First-principles data

* Y5Sb3 in P63/mcm: PBEsol lattice constant a 8.878 Å, lattice constant c 6.234 Å, density 6.321 g/cm³, mean distance to the nearest neighbour 3.050 Å, shortest distance from Y to its first shell of neighbours 3.028 Å, longest distance from Y to its first shell of neighbours 3.815 Å [measured: a = 8.889, c = 6.326 Å (powder X-ray diffraction)]
* MgGeO2 in P4mm, at 6 GPa: rev-vdW-DF2 lattice constant a 3.719 Å, lattice constant c 3.677 Å, density 4.210 g/cm³, mean distance to the nearest neighbour 1.994 Å, shortest distance from Mg to its first shell of neighbours 1.971 Å, longest distance from Mg to its first shell of neighbours 1.971 Å